Compound & Symmetry & Case & Method & Remark & Result & experiment \\
\hline
hcp Ir & P6_3/mmc & - & HSE06 & - & average DOS within approximately ±0.2 eV of the Fermi level 0.878 states/eV per atom & - \\
Cs3Ag2I & P4/mmm & - & TASK & - & effective mass of electrons 0.47 m0 & - \\
Mg2Cd2SeTe3 & Fmm2 & - & PBEsol & - & transverse sound velocity v_t of the polycrystalline aggregate 1.663 km s⁻¹; θ_D from the mean sound velocity 175.5 K & - \\
CaScLi2Ga2 & P-3m1 & - & HISS & - & calculated E_g 0.00 eV & - \\
PdAu7 & Fm-3m & - & TPSS & - & calculated E_g 0.00 eV & - \\
MgCdSi2P4 & I-4 & +1.2% biaxial strain in the (001) plane & PET-MAD-S 1.6 (machine-learned potential) & - & mean atomic volume 21.3 Å^3/atom & - \\
Zr4PdAu & P4/mmm & - & HSE06 & - & mean atomic volume 20.5 Å^3/atom & - \\
chalcopyrite CuGaS2 & - & +1.5% biaxial strain in the (001) plane & HSE06 & doubtful: two programs disagree under PBEsol & calculated E_g 2.10 eV & unstrained CuGaS2 (chalcopyrite, I-42d): band gap = 2.43 eV (300 K) \\
PbBiO2I & I4mm & - & AM05 & - & mean atomic volume 22.3 Å^3/atom & - \\
AsSe2S3F & P1 & - & PET-MAD-S 1.6+D3(BJ) (machine-learned potential) & without LO-TO splitting & maximum zone-center phonon frequency (no LO-TO splitting) 563 cm^-1 & - \\
BaSrZnTeO6 & Cm & - & r2SCAN & - & effective mass of electrons 0.28 m0 & - \\
PtPd & P6_3/mmc & on the lattice of PtAu & LDA & - & average DOS within approximately ±0.2 eV of the Fermi level 2.038 states/eV per atom; ⟨v_F⟩ 2.791 10⁵ m/s & - \\
CsIrSe2 & P6_3/mmc & - & optB88-vdW & - & θ_D from the mean sound velocity 226.6 K & - \\
ScCu2 & P6/mmm & - & SCAN & - & calculated E_g 0.00 eV & - \\
Hg2SnSiP4 & I-4 & - & HISS & - & calculated E_g 1.54 eV & - \\
WNb6Pd & I4/mmm & - & PET-MAD-S 1.6 (machine-learned potential) & - & B_0 151 GPa & - \\
Na2PtS2 & Immm & - & PBEsol & without LO-TO splitting & maximum zone-center phonon frequency (no LO-TO splitting) 354 cm^-1 & - \\
Cr3Si & Fm-3m & +1.6% uniaxial strain along [001] & LDA & doubtful & lowest optical phonon frequency at Γ (imaginary shown as negative) 167.5 cm^-1 & - \\
In3AuBi4 & I-42m & - & r2SCAN+SOC & - & average DOS within approximately ±0.2 eV of the Fermi level 0.410 states/eV per atom & - \\
RbCa2Cl5 & Immm & at 3 GPa & SCAN+rVV10 & - & calculated minimum direct energy gap 5.128 eV & - \\
Y4As3N & Pm-3m & - & r2SCAN & - & mean atomic volume 22.4 Å^3/atom & - \\
In2S & Cmcm & - & PBEsol & - & calculated E_g 0.00 eV & - \\
Rb2TeBr6 & I4/m & - & GW (G0W0@r2SCAN) & - & calculated minimum direct energy gap 3.944 eV & - \\
NbPt2 & Immm & -1.6% biaxial strain in the (001) plane & r2SCAN & - & mean atomic volume 15.5 Å^3/atom & unstrained NbPt2 (Immm): volume = 15.60 Å³/atom (diffraction) \\
Cs5H3F2 & C2/m & +2.4% biaxial strain in the (001) plane & HSE06 & - & calculated minimum direct energy gap 3.905 eV & - \\
Rb2CdBr4 & I4/mmm & - & LDA & - & calculated minimum direct energy gap 2.452 eV & - \\
InAlPSb & P3m1 & - & r2SCAN & without LO-TO splitting & maximum zone-center phonon frequency (no LO-TO splitting) 408 cm^-1 & - \\
YPt2Zn & I4/mmm & - & BEEF-vdW & without LO-TO splitting & maximum zone-center phonon frequency (no LO-TO splitting) 205 cm^-1 & - \\
Ba4MgZn3Ge4 & I-42m & - & HSE06 & - & average DOS within approximately ±0.4 eV of the Fermi level 0.113 states/eV per atom & - \\
CaAl2P2 & R-3m & - & optB88-vdW & doubtful: the gap is so narrow that the bands may be inverted & effective mass of electrons 0.37 m0 & - \\
MgAuZn2 & P4/mmm & - & SevenNet-0 (machine-learned potential) & - & B_0 72 GPa & - \\
Cu3Sc3SiSe8 & P-4 & -1.2% biaxial strain in the (001) plane & HSE06 & - & mean atomic volume 24.9 Å^3/atom & - \\